C6H16N2O10Te2V2 (P-1): calculated and measured properties

Volume
- measured: 10.21 Å³/atom (100 K, diffraction)
- calculated, r2SCAN+rVV10: 9.83 Å³/atom